First-principles data

crystal & symmetry & case & theory & calculated direct gap Eg,dir [eV] & observed \\
\hline
Na2SiO3 & Cmc21 & +1.2% biaxial strain in the (010) plane & PBEsol & 4.130 & - \\
HfO2 (hafnium oxide) & C2/m & on the lattice of TiO2 & LDA & 4.467 & unstrained HfO2 (monoclinic, P21/c): smallest direct gap = 5.61 eV (powder, 300 K, diffuse reflectance) \\